Computed values

DFT (PBE) predicts that β-nickel monoaluminide (+1.6% (111) biaxial strain) (remark: without LO-TO splitting) has a highest phonon wavenumber at q = 0 (without LO–TO splitting) of 303 cm⁻¹. EAM (force field) gives hcp Au [P63/mmc] (+0.5% biaxial strain in the (11-20) plane) (remark: without LO-TO splitting) a highest phonon wavenumber at q = 0 (without LO–TO splitting) of 125 cm⁻¹. SCAN predicts that fluorite-type cobalt disilicide (under an applied pressure of 6 GPa) (remark: without LO-TO splitting) has a highest phonon wavenumber at q = 0 (without LO–TO splitting) of 366 cm⁻¹. SevenNet-l3i5 (machine-learned potential) gives Pd2RuCoGe2 [P-6m2] (remark: without LO-TO splitting) a highest phonon wavenumber at q = 0 (without LO–TO splitting) of 249 cm⁻¹. DFT (PBE) predicts that Cs2TiCl6 [Fm-3m] (at 4.5 GPa) (remark: without LO-TO splitting) has a highest phonon wavenumber at q = 0 (without LO–TO splitting) of 333 cm⁻¹. DFT (PBEsol) predicts that hexagonal rhenium diboride (remark: without LO-TO splitting) has a highest phonon wavenumber at q = 0 (without LO–TO splitting) of 797 cm⁻¹. DFT-LDA predicts that ordered Hf$_{0.5}$Ti$_{0.5}$O$_2$ [#119] (under an applied pressure of 10 GPa) (remark: without LO-TO splitting) has a highest phonon wavenumber at q = 0 (without LO–TO splitting) of 750 cm⁻¹. EAM (force field) gives ordered W$_{0.5}$Mo$_{0.5}$ [#65] (under uniaxial strain of -0.8% in the [001] direction) (remark: without LO-TO splitting) a highest phonon wavenumber at q = 0 (without LO–TO splitting) of 271 cm⁻¹. DFT (PBE) predicts that 2H-silicon (remark: without LO-TO splitting) has a highest phonon wavenumber at q = 0 (without LO–TO splitting) of 498 cm⁻¹. Experimentally, it has a highest zone-centre phonon of 516 cm⁻¹ (4-layer polytype, powder, Raman at room temperature). DFT (PBEsol) gives TaSbO5 [Pmmm] (remark: without LO-TO splitting) a highest phonon wavenumber at q = 0 (without LO–TO splitting) of 982 cm⁻¹. DFT (PBE) predicts that CaInAs (calcium indium arsenide) [#194] (remark: without LO-TO splitting) has a highest phonon wavenumber at q = 0 (without LO–TO splitting) of 207 cm⁻¹. DFT (PBEsol) predicts that titanium aluminide [#187] (under an applied pressure of 4 GPa) (remark: without LO-TO splitting) has a highest phonon wavenumber at q = 0 (without LO–TO splitting) of 362 cm⁻¹.